Simulation summary

At the PBE+U level, KMn₄O₅F (space group P4̄m2) shows a cell parameter a of 4.059 angstrom and a unit-cell edge length c of 8.510 angstrom.
According to r²SCAN+D3(BJ), CuPt-ordered GaP₀.₅As₀.₅ (space group R3m) has a cell volume per atom of 21.4 Å³ per atom.
At the PBE level, Zr₂MoRh₃ (space group R3̄m) shows a D(E) averaged from about 0.2 eV below to about 0.2 eV above EF of 0.904 states/eV per atom.
At the LDA level, HfTiV₂O₈ (space group Imm2) (-0.8% biaxial strain parallel to (001)) shows a cell volume per atom of 10.2 Å³ per atom.
According to PBE, KNiO₂ (space group I4̄2d) has a calculated density of 3.497 g/cm3, an average nearest-neighbor distance of 2.074 angstrom, a cell parameter a of 5.710 angstrom and a mean distance d_avg of the 4 nearest atoms from the Ni site of 1.843 angstrom.
At the revPBE level, HfSn₂SiO₈ (space group Cmmm) (+3% biaxial strain parallel to (001)) shows a hole effective mass (harmonic mean over directions) of 1.977 m_0.
According to rSCAN, Sc2ZrAs2S2 (space group Pmmm) (+1.5% biaxial strain in the (010) plane) has a D(E) averaged from about 0.2 eV below to about 0.2 eV above EF of 0.375 states/eV per atom.
According to PBE, Mg14InSb (space group P-6m2) has a D(E) averaged from about 0.4 eV below to about 0.4 eV above EF of 0.411 states/eV per atom.
At the PBE level, ordered Ge₀.₅Si₂.₅N₄ (space group I4̄) shows a cell volume per atom of 10.1 Å³ per atom.
At the r²SCANh+D4 level, Ga₃P₂As (space group Imm2) shows a calculated energy gap of 2.25 eV.
At the LDA level, YSc₃Al₂N₆ (space group Cm) (uniaxial strain ε = -1.5% along [001]) shows a calculated energy gap of 0.45 eV.
According to MACE-MPA-0+D3(BJ) (machine-learned potential), CdZnSeTe (space group R3m) (remark: without LO-TO splitting) has a highest Γ-point phonon frequency of 177 cm^-1.
At the LDA level, Ba2AlTaO6 (space group P4/mmm) shows a bulk modulus of 185 GPa.
At the r2SCAN level, HfZrTiTe₆ (space group P3m1) shows a calculated energy gap of 0.00 eV.
According to PBE, Mg₂MnVO₆ (space group P4/mmm) has a cell volume per atom of 10.4 Å³ per atom.
According to PBEsol, lonsdaleite (C) (space group P63/mmc) (at 6 GPa) has a change in cell volume of -1.290 %.
At the PET-OMAD-S (machine-learned potential) level, ordered W₀.₅Mo₀.₅N (space group Imm2) (uniaxial strain ε = +1% along [100]) shows a cell volume per atom of 10.0 Å³ per atom.
According to PBE, tetragonal SrC₂ (uniaxial strain ε = -1.5% along [110]) has a strain-induced change in total energy of 1.708 meV per atom and a σ (uniaxial, tension positive) of -1.406 GPa.
At the SevenNet-l3i5 (machine-learned potential) level, KFeCr₂O₈ (space group C2/m) (+2% biaxial strain parallel to (001)) shows a cell volume per atom of 16.6 Å³ per atom.
According to PBE, LiFeNbO4 (space group Imma) (spins alternating (110) planes) has a magnetic moment of 0.00 μ_B/atom.
According to PBEsol, LiZrPt₂ (space group Fm3̄m) (P = 6 GPa) has a lowest zone-center optical phonon frequency (negative if imaginary) of 104.5 cm^-1.
According to rVV10, CrMoO₆ (space group Pm) has a calculated density of 4.105 g/cm3, an average nearest-neighbor distance of 1.722 angstrom, a cell parameter a of 4.040 angstrom, a cell length b of 3.583 angstrom, a unit-cell edge length c of 7.015 angstrom and a conventional-cell β of 103.6 degrees.
Measurements on InAs (F-43m) find a volume of 27.79 Å³/atom (diffraction). At the r2SCAN level, InAs (space group P4/mmm) shows a cell volume per atom of 23.6 Å³ per atom.
According to GW (G0W0@PBE), antiperovskite Li₃OF has a calculated energy gap of 7.81 eV.
When unstrained MnO (Fm-3m) is measured, the ordered moment is 4.79 μB (for Mn). At the PBE+U level, MnO (space group I4̄m2) (+1.5% biaxial strain parallel to (001)) shows a largest atomic spin magnetic moment of 4.433 μB.
At the PBE level, Ca₃In₂ (space group P4/mbm) shows a calculated density of 3.623 g/cm3, an average nearest-neighbor distance of 3.271 angstrom, a cell parameter a of 8.902 angstrom, a unit-cell edge length c of 4.046 angstrom and a mean distance d_avg of the 9 nearest atoms from the In site of 3.347 angstrom.
At the PET-OMAD-S (machine-learned potential) level, ordered Na₀.₅Li₀.₅C (space group C2) shows a cell volume per atom of 15.1 Å³ per atom.
According to SevenNet-l3i5 (machine-learned potential), InScN2 (space group P4/mmm) has an enthalpy of formation of -0.79 eV atom⁻¹.
According to GW (G0W0@PBE), NaTaSO₂ (space group P4/mmm) (-2% biaxial strain parallel to (110)) has a calculated smallest valence-to-conduction band gap at the same k-point of 2.208 eV.
At the PET-OMat-S (machine-learned potential) level, HfAuAl (space group F4̄3m) shows an enthalpy of formation of -0.53 eV atom⁻¹.
According to PBE, full-Heusler NbFe₂Al (space group Fm3̄m) has a VRH shear modulus G of 128.1 GPa, a VRH Young's modulus of 320.0 GPa, an elastic stiffness c11 of 382.5 GPa, an elastic stiffness c12 of 127.0 GPa and an elastic stiffness c44 of 128.4 GPa.
According to LDA, InPbTe (space group R3̄m) has a D(E) averaged from about 0.2 eV below to about 0.2 eV above EF of 0.226 states/eV per atom.